Calculated properties

compound; symmetry; system; theory; remark; result; experimental value
Sr2MnSn2O7; No. 113; -; PBE+U; -; formation energy from the elements -2.38 eV per atom; -
CdSnSe2; No. 187; at 6 GPa; r2SCAN+rVV10; -; "length of lattice vector a 3.841 Å; cell length c 16.96 Å; mass density 5.963 g/cm³; average nearest-neighbor distance 2.594 Å; d_min(Se–first shell) 2.524 Å; largest Se–ligand distance in the first coordination shell 2.726 Å"; -
LuYO3; P3m1; at 10 GPa; PW91; -; effective mass of electrons 0.82 m₀; -
L12 TaCo3; -; -; DFT (PBE); -; "average DOS within approximately ±0.2 eV of the Fermi level 0.991 states/eV per atom; mean carrier speed at the Fermi energy 2.450 10⁵ m/s"; -
Al4TeSeS2; No. 156; -; PBE+D3; -; effective mass of electrons 0.69 m₀; -
Ba3B6Ge2O16; No. 2; +2% biaxial strain in the (001) plane; PET-OMAD-S (machine-learned potential); -; atomic volume 12.1 Å3/atom; unstrained Ba3B6Ge2O16 (P-1): volume = 11.74 Å³/atom (293 K, diffraction)
RhCuAl2; C2/m; -; PW91; -; "average DOS within approximately ±0.2 eV of the Fermi level 0.358 states/eV per atom; mean carrier speed at the Fermi energy 6.966 10⁵ m/s"; -
KIn2CP; No. 99; -; MACE-MPA-0 (machine-learned potential); without LO-TO splitting; highest optical phonon frequency at Γ 280 1/cm; -